PBEsol run on Co₉B₂Ge₄ in I-42m finished: magnetic moment = 0.3 Bohr magnetons per atom
rev-vdW-DF2 run on calcium lanthanum manganese germanide CaLaMn₄Ge₄ in P4/mmm finished: magnetic moment = 0.8 Bohr magnetons per atom
PBEsol run on intermetallic CoAg₇ in Fm-3m (remark: not the ground state) finished: magnetic moment = 0.2 Bohr magnetons per atom
PBEsol run on NaVF3 in Imma finished: magnetic moment = 0.6 Bohr magnetons per atom
r2SCAN run on γ′-Ni3Al in Pm-3m, -1.6% uniaxial strain along [111] finished: magnetic moment = 0.2 Bohr magnetons per atom; vs expt.: unstrained Ni3Al (Pm-3m): saturation moment per atom = 0.0563 μB (magnetization measurement)
PBEsol+SOC run on intermetallic CaCrRh₂ in P4/mmm, at 3 GPa finished: magnetic moment = 0.5 Bohr magnetons per atom
AM05+SOC run on neptunium hydride NpH₃ in P-3m1 finished: magnetic moment = 0.0 Bohr magnetons per atom
PBEsol run on cobalt platinum arsenide CoPtAs in F-43m finished: magnetic moment = 0.1 Bohr magnetons per atom
SCAN+rVV10 run on cesium potassium rhodium oxide CsK₂RhO₂ in I4/mmm, +1% (001) biaxial strain finished: magnetic moment = 0.3 Bohr magnetons per atom
r2SCAN run on calcium manganese antimonide CaMn₂Sb₂ in P-3m1, +3% (0001) biaxial strain (remark: not the ground state) finished: magnetic moment = 1.8 Bohr magnetons per atom
HSE06 run on GdNbO4 in I41/a, +2.4% biaxial strain in the (001) plane finished: magnetic moment = 1.2 Bohr magnetons per atom
LDA run on WCo7 in Fm-3m finished: magnetic moment = 0.8 Bohr magnetons per atom
PBEsol run on AgCuFe2O4 in P-6m2 (remark: doubtful: it relaxed to a cell whose proportions differ from the given one's by over 8%) finished: magnetic moment = 0.3 Bohr magnetons per atom
PBEsol run on V₂GeO₆ in C2/m, ferromagnetically ordered finished: magnetic moment = 0.2 Bohr magnetons per atom
LDA run on L10 FePd, 120° spiral spin structure finished: magnetic moment = 0.0 Bohr magnetons per atom; vs expt.: Fe0.5Pd0.5 (alloy, Fm-3m): saturation moment per atom = 1.604 μB
BEEF-vdW run on potassium yttrium cobalt chloride KYCoCl₆ in P312 finished: magnetic moment = 0.3 Bohr magnetons per atom
r2SCAN run on TaNbMn in Imma, spins ferromagnetic finished: magnetic moment = 0.4 Bohr magnetons per atom
PBEsol run on gadolinium carbide Gd₂C in R-3m, [0001] axis strained uniaxially by -3% finished: magnetic moment = 5.1 Bohr magnetons per atom; vs expt.: unstrained Gd2C (anti-CdCl2-type layered rhombohedral, R-3m): saturation moment per atom = 5.2 μB (single crystal, 2 K, vibrating sample magnetometry)
LDA run on hafnium zirconium vanadium telluride HfZr₂VTe₈ in P2/m finished: magnetic moment = 0.1 Bohr magnetons per atom
TPSS run on perovskite KNiF₃ in Pm-3m, -1.5% (001) biaxial strain finished: magnetic moment = 0.0 Bohr magnetons per atom
SCAN run on MoReS4 in P-6m2, at 1.5 GPa finished: magnetic moment = 0.1 Bohr magnetons per atom
PBEsol run on intermetallic CrCu₃ in Pm-3m (remark: not the ground state) finished: magnetic moment = 1.0 Bohr magnetons per atom
HSE06 run on intermetallic Fe₆PtPd in C2/m, C2/m-ordered finished: magnetic moment = 2.4 Bohr magnetons per atom
PBEsol run on Ba3Fe2PbO9 in P-3m1 (remark: not the ground state) finished: magnetic moment = 0.5 Bohr magnetons per atom